Computed values

* Al2Cu2SO3 [Pm, no. 6]: PBEsol ΘD (elastic) 429.4 K
* Zn3Mg3Se5Te [P3m1, no. 156]: PBEsol ΘD (elastic) 237.8 K
* Cu2NiW [P4mm, no. 99]: HSE06 ΘD (elastic) 351.1 K
* ZrSiC2 [P6_3mc, no. 186]: PBEsol ΘD (elastic) 448.6 K
* Ti2Hf2CN3 [Pmmm, no. 47]: PBEsol ΘD (elastic) 654.3 K
* Cu2GeSeTe2 [Cmc21]: PBEsol ΘD (elastic) 222.6 K
* GaNbO4 [I41md]: PBEsol ΘD (elastic) 581.0 K
* AlGaInP3 [Cc, no. 9]: GFN1-xTB (tight binding) ΘD (elastic) 358.3 K
* SnCs2Cl2I2 [I4/mmm, no. 139]: PBEsol ΘD (elastic) 121.4 K
* TiZnSc2O6 [R-3, no. 148]: PBEsol ΘD (elastic) 574.6 K
* AlGeO3 [P-31m, no. 162]: PBEsol ΘD (elastic) 603.9 K
* SrAgSb [P-6m2]: PBEsol ΘD (elastic) 222.9 K [measured: SrAgSb (P63/mmc): Debye temperature 243 K (polycrystal, from elastic constants, from room-temperature ultrasonic sound velocities)]
* SrLiAs [P63/mmc]: PBEsol+D3(BJ) ΘD (elastic) 360.6 K
* Na2SbO3F [I4mm, no. 107]: PBEsol ΘD (elastic) 451.2 K
* Sn2CdSrO6 [R3, no. 146]: PBEsol ΘD (elastic) 452.8 K
* NbHfCN [P4/mmm, no. 123]: PBEsol ΘD (elastic) 617.0 K